Calculated properties

Q: What does DFT (PBEsol) give for TaNi3Cu3Ga (Pmmm) (-0.8% uniaxial strain along [100]) (remark: doubtful)?
A: The uniaxial stress, positive in tension is -0.254 GPa.

Q: What does DFT-LDA give for monoclinic ordered LiGa$_{0.5}$Al$_{0.5}$O$_2$ (Pc, no. 7) (remark: doubtful: it includes the strain energy of another functional's geometry)?
A: The energy of formation is -2.6 eV per atom.

Task: estimate the DFT (PBE) result for C40 WSi$_2$.
Answer: volume 14 Å³ per atom
Experiment gives WSi2 (I4/mmm) a volume of 13.48 Å³/atom (diffraction).

Q: What does DFT (PBE) give for trigonal Pb$_2$ZnS$_2$Se (P3m1, no. 156) (lattice fixed to that of Pb$_2$SnS$_2$Se)?
A: The computed band gap is 0.8 eV.